Q: What does HSE06 give for Ag₅Li₇Se₆ (C2, No. 5)?
A: The calculated minimum vertical gap between the valence and conduction bands is 1.84 eV.

Task: estimate the r2SCAN result for Bi₂Ga₂Ca (R3̄m, No. 166).
Answer: mean atomic volume 30 A^3/atom

Task: estimate the r2SCAN result for AuLi₂F₆ (C2/m, No. 12).
Answer: mass density 5.54 g/cc, energy relative to competing phases 53 meV/atom and cohesive energy per atom 3.33 eV per atom

Q: What does DD-r2SCANH with spin-orbit coupling give for ReNbY₂N₆ (Pc, No. 7)?
A: The DD-r2SCANH minimum direct gap minus fundamental gap is 0.02 eV.

Q: What does r2SCAN+rVV10 give for SnIn₃CuP₄ (R3m, No. 160)?
A: The bulk modulus B0 is 64 GPa.

Q: What does r2SCAN+U give for FeCoCuO₄ (Imma, No. 74)?
A: The mass density is 5.51 g/cc, the energy relative to competing phases is 45 meV/atom and the electronic DOS g(EF) is 0.11 per eV per atom.

Task: estimate the r2SCAN result for MnFe3VO8 (Cm).
Answer: maximum local magnetic moment 3.70 μ_B, saturation magnetization 0.00 T and energy advantage of parallel spin alignment over the best alternative arrangement -218 meV per magnetic atom

Q: What does r2SCAN give for Co₂YB₆ (Cmmm, No. 65)?
A: The mass density is 5.64 g/cc, the energy relative to competing phases is 56 meV/atom, the cohesive energy per atom is 6.07 eV per atom and the electronic DOS g(EF) is 0.38 per eV per atom.

Task: estimate the r2SCAN result for WCrI₂Cl₄ (P1̄, No. 2).
Answer: total magnetic moment per atom 0.0 Bohr magnetons per atom

Task: estimate the r2SCAN+U result for BaCrF4 (C2/m).
Answer: total magnetic moment per atom 0.0 Bohr magnetons per atom

Task: estimate the vdW-DF-cx result for CuLuTe₂ (P3m1, No. 156).
Answer: mean atomic volume 27 A^3/atom

Task: estimate the PBEsol result for AuCaSb (P6₃mc, No. 186).
Answer: mean atomic volume 24 A^3/atom
Measurements on AuCaSb (P63/mmc) find a volume of 23.85 Å³/atom (diffraction).

Q: What does r2SCAN give for YGd₁₅O₂₀Se₄ (P3m1, No. 156)?
A: The mean atomic volume is 16 A^3/atom.

Task: estimate the the RPA on formation and cohesion (on PBEsol's orbitals) result for ε-InAu₃ (remark: from fcc In).
Answer: RPA energy of formation ΔEf -0.15 eV per atom

Q: What does r2SCAN+U give for LiVO2 (Cmc21)?
A: The E_form is -2.4 eV per atom.

Task: estimate the HSEsol result for Be₃CdS₄ (P4̄3m, No. 215).
Answer: mean atomic volume 16 A^3/atom

Q: What does r2SCAN+rVV10 give for SrH₂SO (P2₁/m, No. 11)?
A: The mass density is 2.86 g/cc and the cohesive energy per atom is 4.07 eV per atom.

Task: estimate the PBEsol+DMFT at 600 K, paramagnetic result for Co₂Mg₅O₇ (C2/m, No. 12) (double counting: following, kelvin: 600).
Answer: paramagnetic bandgap Eg calculated with DMFT 4.5 eV and largest DMFT instantaneous local moment m_inst along the spin quantisation axis 2.90 μ_B

Task: estimate the PBE result for Y₂Lu₃P₄ (P3̄m1, No. 164).
Answer: mass density 6.50 g/cc, energy relative to competing phases 47 meV/atom, cohesive energy per atom 5.26 eV per atom and electronic DOS g(EF) 0.43 per eV per atom

Q: What does an optimally tuned hybrid with spin-orbit coupling give for AuCs₆SbTe (P6̄, No. 174)?
A: The calculated band gap is 1.2 eV.

Task: estimate the r2SCAN+D4 result for HfN2 (P63/mmc).
Answer: E_form -0.8 eV per atom

Q: What does r2SCAN+rVV10 give for C₃H₄OSe (P1̄, No. 2)?
A: The mean atomic volume is 12 A^3/atom.

Q: What does r2SCAN+rVV10 give for ErSbTe₃ (R3m, No. 160)?
A: The mass density is 6.77 g/cc and the energy relative to competing phases is 22 meV/atom.

Q: What does r2SCAN+rVV10 give for Zr₂Se₃S (P3̄m1, No. 164)?
A: The E_form is -1.6 eV per atom.

Task: estimate the r2SCAN result for Fe3O3N (Ima2).
Answer: E_form -1.2 eV per atom

Q: What does r2SCAN+rVV10 give for KPO₃ (Cmc2₁, No. 36)?
A: The total magnetic moment per atom is 0.0 Bohr magnetons per atom.

Q: What does r2SCAN+U give for UTaO4 (R-3m) (remark: the magnetic order is undecided)?
A: The maximum local magnetic moment is 2.26 μ_B, the saturation magnetization is 0.48 T, the abs((N_↑ − N_↓)/(N_↑ + N_↓)) at EF is 100 % and the energy advantage of parallel spin alignment over the best alternative arrangement is 3 meV per magnetic atom.

Task: estimate the r2SCAN+rVV10 result for SnMn₃Rb₂As₄ (Cm, No. 8).
Answer: total magnetic moment per atom 0.0 Bohr magnetons per atom

Q: What does r2SCAN+rVV10 give for NaAlP8 (C2)?
A: The mass density is 2.57 g/cc, the energy relative to competing phases is 166 meV/atom and the cohesive energy per atom is 3.46 eV per atom.

Task: estimate the HSE06 result for PbLuO2F (Pnma).
Answer: calculated minimum vertical gap between the valence and conduction bands 3.96 eV

Q: What does r2SCAN give for Ga₂AuNi (P3̄m1, No. 164)?
A: The mass density is 10.16 g/cc, the energy relative to competing phases is 62 meV/atom, the cohesive energy per atom is 3.70 eV per atom and the electronic DOS g(EF) is 0.38 per eV per atom.

Q: What does r2SCAN+rVV10 give for RbPbCl3 (Pnma)?
A: The E_form is -1.8 eV per atom.